Simulation summary

We ran LDA on CrB-type calcium monosilicide (Cmcm, no. 63) (at 4 GPa) (remark: doubtful) and found that its average v_F is 3.374 10⁵ m/s.
We ran MACE-MPA-0 (machine-learned potential) on AlGaNP (Cm, no. 8) and found that its bulk modulus is 105 GPa.
We ran PET-OMat-S (machine-learned potential) on cubic perovskite lead zirconate (at 6 GPa) (remark: without LO-TO splitting) and found that its highest-frequency Γ mode without LO–TO splitting is 567 cm-1.
When SnBr2 (tin(II) bromide) (Pnma, no. 62) (-3.6% biaxial strain in the (001) plane) is calculated with HSE06@PBE, the calculated energy band gap is 2.96 eV. Experimentally, unstrained SnBr2 (Pnma) has a band gap of 3.4 eV (powder, 300 K, diffuse reflectance).